Computed values

r²SCAN+rVV10 gives CaC2 (I4/mmm) a volume per atom of 16 Å3/atom. Experimentally, CaC2 (P-1) has a volume of 16.32 Å³/atom (diffraction).

AM05 gives Li2B4O7 (I41cd) a volume per atom of 9 Å3/atom. In experiments on Li2B4O7 (I41cd), the volume is 8.85 Å³/atom (diffraction).

r²SCAN+rVV10 predicts that AlB2-type YB<sub>2</sub> has a volume per atom of 12 Å3/atom. In the lab, it shows a volume of 12.12 Å³/atom (diffraction).

r²SCAN+D4 predicts that brownmillerite-type Ca<sub>2</sub>Fe<sub>2</sub>O<sub>5</sub> has a volume per atom of 12 Å3/atom. In experiments on it, the volume is 12.38 Å³/atom (diffraction).

r²SCAN+rVV10 predicts that monoclinic WO<sub>3</sub> (P2<sub>1</sub>/c) has a volume per atom of 13 Å3/atom. Experimentally, it has a volume of 13.24 Å³/atom (diffraction).

vdW-DF3-opt2 gives Ho1 Pt3 (Pm-3m) a volume per atom of 17 Å3/atom. As measured, it has a volume of 16.71 Å³/atom (diffraction).

optB86b-vdW predicts that Cd1 O1 (Fm-3m) has a volume per atom of 13 Å3/atom. When it is measured, the volume is 12.95 Å³/atom (diffraction).

HSE06+D3 gives Laves phase RbBi<sub>2</sub> a volume per atom of 35 Å3/atom.